Crystal	Space group	System	Method	Calculated band-gap energy [eV]	experiment
PbZrO3	R-3	-	DD-RSH-CAM	4.51	-
tetragonal Pb2SeS	P4/mmm, no. 123	-1.5% (001) biaxial strain	LDA	0.00	unstrained PbS0.5Se0.5 (alloy, Fm-3m): band gap = 0.33 eV (300 K)
monoclinic CsKI2O6	Pm, no. 6	+0.75% (001) biaxial strain	DD-RSH-CAM	5.87	-
La2PdPtGa4Al8	I4/mmm	-	HSE06	0.00	-
tetragonal K2Ba2SbBi	P4mm, no. 99	-	HSE06	1.07	-
Mg2ZnSb2	P3m1	-	SCAN+rVV10	0.00	-
tetragonal Hf8Ru3Ni	P4/mmm, no. 123	-	BLYP	0.00	-
Zr4Ta4SiGe3	Pm	-	HISS	0.00	-
orthorhombic Au3AgBi2In2	Pmm2, no. 25	-	r2SCAN	0.00	-
tetragonal Co2IrNi	P4/mmm, no. 123	-	HSE06	0.00	-
CsReCl6	R-3m	at 2 GPa	LDA	0.00	-
Fe3Cu4	R3	+3% biaxial strain in the (10-10) plane	HSE12	0.00	-